crystal, space group, case, functional, result, experiment
platinum (Pt), No. 225, (001) in-plane biaxial strain of +1.2%, DFT-PBEsol, density 21.39 g/cm^3; mean nearest-neighbor separation 2.764 Å; distance from platinum to the closest atom in its first coordination shell 2.764 Å; longest Pt–neighbour distance in the first coordination sphere 2.804 Å; εzz (z normal to the (001) plane) -1.661 %, "unstrained Pt (native platinum, Fm-3m): density = 21.5 g/cm³"
alpha-chromium metal, -, -, DFT-PBEsol, average volume per atom 11 A^3/atom, volume = 11.99 Å³/atom (diffraction)